{"formula": "HfTiTaNbN4", "sg": "P2", "case": "2 + 2 superlattice", "xc": "r2SCAN", "mean atomic volume [A^3/atom]": 11}
{"formula": "monoclinic AlGaSbAs", "sg": "Cm, #8", "case": "2 + 2 superlattice", "xc": "PBE", "direction-averaged hole mass mh (harmonic mean) [m0]": 0.129}
{"formula": "antimony(III) telluride", "case": "two-dimensional (2D) nanosheet, two layers, turned 180°, Te over Te", "xc": "PBE+D3(BJ)+SOC", "valence band maximum below the vacuum level [eV]": 4.7}
{"formula": "orthorhombic silicon disulfide", "xc": "r2SCAN+D3(BJ)", "unit-cell edge length a [Å]": 5.495, "b-axis lattice constant [Å]": 9.607, "unit-cell edge length c [Å]": 5.517, "crystal density [g/cm³]": 2.103, "average distance from each atom to its closest neighbor [Å]": 2.131, "average distance from Si to its 4 nearest neighbors [Å]": 2.131, "observed": "a = 5.564 Å (structure determination, on the paper's own axes), density = 2.04 g/cm³ (orthorhombic)"}
{"formula": "orthorhombic cobalt monoboride", "sg": "Cmcm, #63", "xc": "r2SCAN", "remark": "doubtful: it includes the strain energy of another functional's geometry", "ΔHf [eV/atom]": -0.3}
{"formula": "NbSe2", "case": "sheet", "xc": "LDA", "DOS within ~0.2 eV of EF [states/eV per atom]": 0.867}
{"formula": "cobalt dioxide", "case": "two-dimensional (2D) nanosheet, two layers, parallel, O over a deeper O", "xc": "LDA+U", "EA [eV]": 7.7}
{"formula": "orthorhombic Bi8AuPd", "sg": "C222, #21", "xc": "PW91", "DOS within ~0.4 eV of EF [states/eV per atom]": 0.546}